Calculated properties

[PET-MAD-S 1.6 (machine-learned potential)] Cu5Ag3 (#65): V/N = 14 Å^3/atom
[AM05] SnZn4GeO8 (#119), aluminum-on-zinc substitution, 1 in 8: calculated widest DOS gap near the Fermi level E_F = 0.720 eV, calculated energy of the lowest unoccupied state relative to the highest occupied state = 0.000 eV
[SCAN+rVV10] GaAl3Rh4Li8 (#215): reflectance (589 nm) = 68.76 %, index of refraction at 589 nm = 1.797, index of refraction at 193 nm = 1.164, k at 193 nm = 1.154
[vdW-DF2] TaTi3C (#12), silicon-on-carbon substitution, 1 in 6: electronic density of states near the Fermi level (within about 0.4 eV) = 1.093 states/eV per atom
[DFT-HSE06] TlHBr2, thin (100)-oriented layer, about 7 Å thick (on the ordered crystal's own axes): E_vac − E_VBM = 6.6 eV
[r2SCAN+rVV10] PtZrS3Te (#156), iron-on-platinum substitution, 1 in 4: lattice parameter a = 3.688 Å, unit cell dimension c = 11.67 Å, average distance from the dopant site to its 6 nearest neighbors = 2.561 Å, relative variation of the volume per atom = -0.379 %
[DFT-PBEsol] AlMo2Nb2C3 (#194), phosphorus-on-carbon substitution (next to 3 Mo and 3 Nb), 16.7% P: electronic density of states near the Fermi level (within about 0.4 eV) = 0.528 states/eV per atom
[DFT (LDA)] TiNiCu2 (P21/m), (010) surface, 3.8 Å film: electronic density of states near the Fermi level (within about 0.2 eV) = 0.696 states/eV per atom
[DD-PBE0] BaMnP2O7 (P-1), neutral P-on-Mn antisite, 44-atom cell: calculated widest DOS gap near the Fermi level E_F = 4.501 eV, calculated energy of the lowest unoccupied state relative to the highest occupied state = 4.501 eV, total magnetization of the cell = 16 μB, highest spin magnetic moment among all atomic sites = 4.443 μB
[DFT-HSE06] Gd4Sb3 (I-43d): electronic density of states near the Fermi level (within about 0.4 eV) = 0.286 states/eV per atom, spin polarization near the Fermi level = 64.73 %, highest spin magnetic moment among all atomic sites = 7.461 μB
[vdW-DF2] CdZnS2 (Pna21) (remark: doubtful: it includes the strain energy of another functional's geometry): heat of formation = -0.8 eV per atom
[DFT-r2SCAN] PdHf2H2 (#139), (101) surface plane, 12.2 Å film: calculated energy band gap = 0.0 eV
[DFT-HSE06] La3Zn2 (I4/mmm), (101) surface, 7.3 Å film: work function Φ = 3.0 eV
[DFT-HSE06] bismuth niobate (BiNbO4) (#2), silver-on-bismuth substitution (6-fold site), 1 in 4: calculated widest DOS gap near the Fermi level E_F = 2.132 eV, calculated energy of the lowest unoccupied state relative to the highest occupied state = 1.522 eV [lab value: BiNbO4 (P-1): optical gap 3.36 eV (at an unstated temperature, by diffuse reflectance, on a polycrystal)]
[DFT-r2SCAN] BaCa4Te5 (C2/m): harmonic average of the effective mass of holes over crystal directions = 0.369 m0
[PET-MAD-S 1.6 (machine-learned potential)] In2Au3Pd (#12): lowest Γ-point phonon frequency excluding acoustic modes (imaginary reported as negative) = 30.65 cm^-1
[MACE-MPA-0 (machine-learned potential)] HgCu2SiSe2Te2 (#42), gallium-on-mercury substitution, 1 in 4: substitutional energy = -0.1 eV
[DFT-r2SCAN] Cu2YBaGe2 (#164), neutral barium-on-yttrium antisite defect, 24-atom cell: electronic density of states near the Fermi level (within about 0.4 eV) = 0.560 states/eV per atom
[DFT-HSE06] SnTi2Pb3O9 (#25), neutral titanium vacancy, 30-atom cell: calculated widest DOS gap near the Fermi level E_F = 2.111 eV, calculated energy of the lowest unoccupied state relative to the highest occupied state = 0.382 eV
[DFT-PBEsol] Cu9Ag (#47), neutral copper vacancy (site 3 of 5), 40-atom cell: electronic density of states near the Fermi level (within about 0.4 eV) = 0.298 states/eV per atom
[MACE-MPA-0 (machine-learned potential)] VHf2N3 (#164), neutral hafnium-on-vanadium antisite defect, 24-atom cell, from the pure elements: defect formation enthalpy ΔH_f = -1.4 eV
[DFT-PBEsol] Zn3Y6Si2Ge (#12): heat of formation = -0.5 eV per atom
[DFT-r2SCAN] In6NiRh5 (#10), neutral rhodium vacancy (site 2 of 3), 24-atom cell: electronic density of states near the Fermi level (within about 0.4 eV) = 0.438 states/eV per atom
[r2SCAN+SOC] SnPt8 (#139), (001) surface plane, 7.9 Å film (remark: doubtful: it includes the strain energy of another functional's geometry): E_surf = 1.8 J m⁻²